How well do first-principles methods describe C10H14CoN8O2 (C2/m)?

Volume
- calculated, r²SCAN+rVV10: 9.98 Å³/atom
- experiment: 10.68 Å³/atom (293 K, diffraction)